First-principles data

Formula; Symmetry; Theory; Result; lab value
MgGa2Se4; Pnnm; HSE06; calculated least direct gap 2.34 eV; MgGa2Se4 (defect chalcopyrite-like, tetragonal, I-4): band gap = 2.96 eV (powder, 300 K, UV-Vis-NIR diffuse reflectance)
SbSiTe3; #148; HSE06+D3; "calculated least direct gap 0.71 eV; density 5.94 g/cm³"; band gap = 0.6 eV (powder, optical absorption edge)
MoGa6Al7Sb6As7O; #1; HSE06; calculated least direct gap 0.68 eV; -
beta-tellurium trioxide; -; HSE06; "calculated least direct gap 2.95 eV; calculated band gap with spin-orbit coupling 2.94 eV"; band gap = 3.25 eV (VF3-type rhombohedral (phase I, beta-TeO3), powder)
arsenopyrite-type RuSbS; -; r2SCAN+rVV10; calculated least direct gap 1.29 eV; -
bismuth aluminum oxide (BiAlO3); #148; HSE06; "calculated least direct gap 4.78 eV; calculated band gap with spin-orbit coupling 4.25 eV; density 5.69 g/cm³; energy above competing phases 37 meV/atom"; BiAlO3 (perovskite, R3c): density = 8.201 g/cm³ (from unit-cell volume)
SrGeO3; P-1; HSEsol; "calculated least direct gap 5.50 eV; calculated band gap with spin-orbit coupling 5.40 eV; density 4.36 g/cm³; energy above competing phases 19 meV/atom"; "SrGeO3 (cubic perovskite, Pm-3m): smallest direct gap = 3.5 eV, band gap = 2.7 eV; SrGeO3 (triclinic, P-1): density = 4.47 g/cm³ (direct density measurement)"
lithium calcium tin telluride (Li2Ca2Sn2Te5); #164; HSE06; calculated least direct gap 1.70 eV; -